BEEF-vdW predicts that Tl2O6BrCl (R3m, no. 160) has a bulk elastic modulus of 12 GPa.

DFT (LDA) predicts that an As atom occupying a Se lattice site (As_{Se}) in Mg3CdSe4 (P-43m, no. 215) (1/16 substitution) (remark: doubtful: it includes the strain energy of another functional's geometry) has a substitutional energy of 2.72 eV.

HSE06+SOC predicts that NdOBr (P4/nmm, no. 129) has a maximum local spin moment of 2.776 μB and a largest magnitude of the atomic orbital moment μL of 2.846 μB.

DFT (r2SCAN) gives ZrSiO4 (I41/amd) a calculated band gap of 5.23 eV. In the lab, it shows a band gap of 7.1 eV (estimate from synchrotron-excited luminescence spectra).

PBEsol+DMFT gives CoSb2F12 (P-1, no. 2) a highest long-lived on-site d-electron moment in the paramagnetic (PM) phase of 2.930 μB and an instantaneous d-shell moment (maximum over sites) of 2.943 μB.

r2SCAN+rVV10 gives a neutral Ca vacancy in CaSn2S5 (Pmmn) (32-atom cell, from the pure elements) (remark: doubtful: it includes the strain energy of another functional's geometry) an E_form of 7.06 eV.

DFT (r2SCAN) predicts that O substituting for N (site 2 of 3) in Hf3Zr4N7 (R3) (1 in 14) (remark: doubtful) has a substitutional energy of -1.31 eV.

DFT (PBEsol) predicts that MnCoGa (I4mm, no. 107) has a formation energy of -0.11 eV atom⁻¹.